Simulation summary

formula & symmetry & system & theory & cell volume per atom [Å3/atom] & lab value \\
\hline
PbFCl-type SrClF & - & - & r2SCAN meta-GGA & 19.8 & volume 19.74 Å³/atom (diffraction) \\
Rb2Zn3TeS3 & P2_1/c, no. 14 & - & HSEsol & 25.9 & - \\
tetragonal KNbO3 & - & - & r2SCAN meta-GGA & 13.0 & volume 12.98 Å³/atom (diffraction) \\
SbBO4 & Cmcm & - & r2SCAN meta-GGA & 10.0 & - \\
RhPd2Pt6 & Immm, no. 71 & - & DFT (PBE) & 15.4 & - \\
Na2RaAs2 & I4/mmm, no. 139 & - & HSE06 hybrid DFT & 28.1 & - \\
LiAgGeO3 & P2_1, no. 4 & - & DFT (PBE) & 12.9 & - \\
NaZrSe2 & R-3m, no. 166 & - & HSE06 hybrid DFT & 22.4 & - \\
Cs2Cu2TiTe4 & P42/mcm & - & DFT (PBE) & 33.7 & - \\
LaCu2 & P6/mmm & - & r2SCAN meta-GGA & 20.6 & volume 20.76 Å³/atom (diffraction) \\
NaSrGa2Sn2 & P6_3/mmc, no. 194 & spin-restricted & r2SCAN meta-GGA & 26.6 & - \\
Ba2Lu3F13 & C2/m, no. 12 & - & DFT (PBE) & 14.9 & - \\
Ge2SeS & Pmn21 & - & r2SCAN+rVV10 & 22.4 & - \\
Ba2ZnPuO6 & Fm-3m, no. 225 & - & r2SCAN meta-GGA & 14.4 & - \\
Zr3Ag & Pm-3n, no. 223 & - & r2SCAN meta-GGA & 21.3 & Zr3Ag (P4/mmm): volume 20.78 Å³/atom (diffraction) \\
LaB3O6 & C2, no. 5 & - & r2SCAN meta-GGA & 10.2 & LaB3O6 (C2/c): volume 10.53 Å³/atom (diffraction) \\
BaEr6Ir2Po2 & Imm2, no. 44 & - & r2SCAN meta-GGA & 28.5 & - \\
Sr3CdO4 & Pm-3m, no. 221 & - & r2SCAN meta-GGA & 16.1 & - \\
CuCo3O4 & Cmce, no. 64 & - & r2SCAN+U & 9.7 & - \\
Mn8PdAu & P4/mmm & - & r2SCAN meta-GGA & 15.1 & - \\
Bi2AlCrO6 & P21/c & - & r2SCAN+U & 11.3 & - \\
LiMgP & P6_3mc, no. 186 & - & r2SCANh & 18.0 & - \\
KCoH3 & P6_3/mmc, no. 194 & - & r2SCAN meta-GGA & 12.3 & - \\
NbSeBr & P-1, no. 2 & - & r2SCAN meta-GGA & 25.5 & - \\